Computed values

When triclinic Au8In2Bi (#2) (under biaxial strain of -0.8% in the (100) plane) is calculated with OFR2, the density of electronic states g(E) within roughly 0.4 eV on either side of the Fermi level is 0.322 states/eV per atom. When L12 ZrIr3 (Pm-3m) is calculated with PBEsol, the V/N is 15.2 Å^3/atom. As measured, it has a volume of 15.29 Å³/atom (diffraction). We ran PBEsol on rhombohedral ordered Mg0.25Cd0.25Zn0.5S (#160) (under biaxial strain of +0.75% in the (0001) plane) and found that its direction-averaged hole mass m_h (harmonic mean) is 0.495 m_0, its total energy per atom referenced to zero strain is 0.721 meV/atom and its mean in-plane stress (negative in compression) is 0.854 GPa. When monoclinic BaSeP2O8 (#12) (under biaxial strain of -4.5% in the (001) plane) is calculated with r2SCAN, the total energy per atom referenced to zero strain is 29.85 meV/atom and the mean in-plane stress (negative in compression) is -7.682 GPa. We ran r2SCAN on tetragonal U2W (#139) and found that its V/N is 18.9 Å^3/atom. When orthorhombic CoPt2Cu3 (#47) (under biaxial strain of +1.5% in the (001) plane) is calculated with PBEsol, the magnetic moment per atom is 0.40 μB/atom. We ran HSE06 on trigonal Li2Ti7Nb6O30 (#143) (uniaxially strained by -4.5% along [1-100]) and found that its V/N is 11.5 Å^3/atom. When Na2HgGeS4 (I-42m) is calculated with r2SCAN, the crystallographic density D_x is 3.695 g/cc, the ⟨d_NN⟩ is 2.391 Å, the a-axis lattice constant is 5.602 Å, the length of lattice vector c is 12.81 Å and the ⟨d⟩ from the Na site to its 4 NNs is 2.710 Å.